DFT results

Q: What does r2SCAN+D4 give for tetragonal Li₃PO₄ (I4̄2m, tetragonal)?
A: The electron effective mass is 0.62 m_e.

Task: estimate the PBEsol+SOC result for HfFeNi6 (P4/mmm).
Answer: magnetic moment 0.57 μB/atom

Q: What does MACE-MPA-0 (machine-learned potential) give for tetragonal LuAuAg (I4mm, tetragonal)?
A: The bulk modulus is 98 GPa.

Task: estimate the MS1 result for triclinic SnC₂N₂Se₂ (P1̄, triclinic) (at 2 GPa) (remark: doubtful).
Answer: electron effective mass 1.38 m_e

Task: estimate the LDA result for VN2S6 (R3).
Answer: calculated band gap 0.00 eV

Q: What does HSE06 give for tetragonal CuGa₂PS₂ (I4̄m2, tetragonal)?
A: The calculated smallest direct gap is 1.641 eV.

Q: What does PBEsol give for rhombohedral Li₂CaAg₂Bi₂ (R3̄m, rhombohedral)?
A: The volume is 22.3 Å³/atom.

Q: What does MS1 give for monoclinic Pb₃Cd₂Sn₃S₈ (Cm, monoclinic)?
A: The calculated band gap is 0.41 eV.

Q: What does PBEsol give for hexagonal Ni₇Pt₂ (P6̄2m, hexagonal)?
A: The density of states within about 0.2 eV of the Fermi level is 1.781 states/eV per atom, the spin polarisation near the Fermi level is -73.85 %, the shear modulus (Hill average) is 46.57 GPa, the Young's modulus (Hill average) is 130.9 GPa, the elastic constant C11 is 319.1 GPa and the elastic constant C12 is 231.4 GPa.

Q: What does MACE-MPA-0 (machine-learned potential) give for trigonal FeRh₂Pt₃ (P3m1, trigonal)?
A: The volume is 14.7 Å³/atom.

Q: What does B1WC give for tetragonal Cs₂Sr₂PAs (P4mm, tetragonal)?
A: The calculated band gap is 1.97 eV.

Task: estimate the PBEsol+D3(BJ) result for tetragonal NaAlSi (P4/nmm, tetragonal).
Answer: calculated band gap 0.00 eV
In the lab, NaAlSi (P4/nmm) shows a band gap of 0 eV (a metal, no gap).

Q: What does PET-OMAD-S (machine-learned potential) give for trigonal Sn₅SiGe₆ (P3m1, trigonal) (-3% biaxial strain in the (0001) plane)?
A: The volume is 26.2 Å³/atom.

Q: What does r²SCAN give for tetragonal Ag₃AlS₄ (I4̄2m, tetragonal)?
A: The density of states within about 0.2 eV of the Fermi level is 0.743 states/eV per atom.

Q: What does r²SCAN give for cubic BaBi₂O₄ (Fd3̄m, cubic) (on the lattice of BaLu2O4)?
A: The mean distance to the nearest neighbour is 2.325 Å and the mean distance from the Bi site to its 6 nearest neighbours is 2.318 Å.

Task: estimate the HSEsol result for cubic LaMn₃O₄ (Pm3̄n, cubic).
Answer: lowest optical phonon at the zone centre (negative if imaginary) -167.8 cm⁻¹

Task: estimate the HISS result for cubic TaPt₃ (Fm3̄m, cubic) (on the lattice of TaCu3).
Answer: calculated band gap 0.00 eV

Task: estimate the GLLB-SC result for CaTiPb2O6 (P4mm) (+1.5% biaxial strain in the (001) plane).
Answer: calculated smallest direct gap 2.749 eV

Task: estimate the RPA@r2SCAN result for cubic NbInF₃ (Pm3̄m, cubic).
Answer: formation energy -1.76 eV/atom

Task: estimate the r2SCAN+D3(BJ) result for C4H6 (C2/m) (-1.5% biaxial strain in the (001) plane).
Answer: density 1.051 g/cm³, mean distance to the nearest neighbour 1.115 Å, shortest distance from H to its first shell of neighbours 1.092 Å and longest distance from H to its first shell of neighbours 1.093 Å

Q: What does rVV10 give for tetragonal CrFe₅Pd₂ (I4/mmm, tetragonal) (remark: doubtful)?
A: The elastic constant C13 is 99.60 GPa, the elastic constant C33 is 192.7 GPa, the elastic constant C44 is 110.3 GPa, the largest spin moment on one atom is 2.328 μB, the magnetocrystalline anisotropy (positive for an easy axis) is 0.108 meV/atom and the magnetocrystalline anisotropy per volume (positive for an easy axis) is 1.363 MJ/m³.

Q: What does r²SCAN give for orthorhombic Mg₅Co₆Al (Immm, orthorhombic)?
A: The longitudinal speed of sound in a polycrystal is 5.444 km/s, the transverse speed of sound in a polycrystal is 3.086 km/s and the elastic Debye temperature is 420.8 K.

Q: What does BEEF-vdW give for monoclinic Cu₂HgSiSeS₂Te (Cm, monoclinic)?
A: The formation energy is -0.26 eV/atom.

Q: What does PBEsol give for rhombohedral LiAgPb₂Cl₆ (R3, rhombohedral) (remark: doubtful)?
A: The hole mass (harmonic mean over directions) is 5.952 m_e.